{"formula": "tetragonal Fe₂MoO₆", "sg": "P4₂/mmc", "xc": "DFT-PBE", "magnetization M [Bohr magnetons per atom]": 0.0}
{"formula": "MnSnO4", "sg": "I41md", "xc": "r²SCAN+U", "density ρ [g cm⁻³]": 6.15, "signed distance to the hull of all other phases (positive above) [meV per atom]": 59}
{"formula": "monoclinic CaBeSiO₄", "sg": "Cc", "xc": "DFT (r2SCAN)", "theoretical bandgap energy [eV]": 5.6}
{"formula": "rhombohedral FeCrO₃", "sg": "R3c", "case": "transition: Néel", "xc": "PBE force theorem, mean field", "mean-field Néel temperature from the magnetic force theorem [K]": 1239}
{"formula": "rhombohedral Mg₃Be₂Zr₂N₆", "sg": "R3̄m", "xc": "DFT-PBEsol", "cell volume per atom [A^3/atom]": 10}
{"formula": "Ba3Mg4Cd2Sb6", "sg": "P-3m1", "xc": "DFT-PBE", "density ρ [g cm⁻³]": 4.91, "signed distance to the hull of all other phases (positive above) [meV per atom]": 0, "E_coh [eV atom⁻¹]": 2.67}
{"formula": "triclinic Li₃Co₂O₅", "sg": "P1̄", "xc": "r²SCAN+U", "magnetization M [Bohr magnetons per atom]": 0.0}
{"formula": "orthorhombic CaSiN₂", "sg": "Ima2", "xc": "r²SCANh", "theoretical bandgap energy [eV]": 3.4, "measured": "CaSiN2 (Pbca): optical gap = 4.5 eV (at an unstated temperature, by diffuse reflectance)"}
{"formula": "orthorhombic Li₂CrO₃", "sg": "Immm", "xc": "r²SCAN+U", "highest magnetic moment on any atom [Bohr magnetons]": 1.81, "saturation magnetization [T]": 0.48, "magnitude of the spin polarisation of the Fermi-level density of states [%]": 100, "energetic preference for ferromagnetism over the lowest-lying alternative ordering [meV per magnetic atom]": 6}
{"formula": "orthorhombic ThFeNi₂Pt₂", "sg": "Cmmm", "xc": "DFT (r2SCAN)", "density ρ [g cm⁻³]": 13.79, "signed distance to the hull of all other phases (positive above) [meV per atom]": 45, "E_coh [eV atom⁻¹]": 5.89, "total density of states (TDOS) at E_F [per eV per atom]": 0.44}
{"formula": "tetragonal RbSrSb", "sg": "P4/nmm", "case": "spin-unpolarized", "xc": "DFT (r2SCAN)", "density ρ [g cm⁻³]": 3.54, "E_coh [eV atom⁻¹]": 2.66}
{"formula": "Rb2ZrO3", "sg": "C2/m", "xc": "r²SCAN+rVV10", "cell volume per atom [A^3/atom]": 17}
{"formula": "RbAgS", "sg": "I4/mmm", "xc": "DFT (r2SCAN)", "enthalpy of formation [eV atom⁻¹]": -0.8}
{"formula": "monoclinic BaSb₂N₄", "sg": "P2₁", "xc": "r²SCAN+rVV10", "magnetization M [Bohr magnetons per atom]": 0.0}
{"formula": "orthorhombic TiBeSi", "sg": "Pnma", "xc": "DFT (r2SCAN)", "enthalpy of formation [eV atom⁻¹]": -0.6}
{"formula": "monoclinic Gd₅Ru₂O₁₂", "sg": "C2/m", "xc": "DFT (r2SCAN)", "highest magnetic moment on any atom [Bohr magnetons]": 6.86}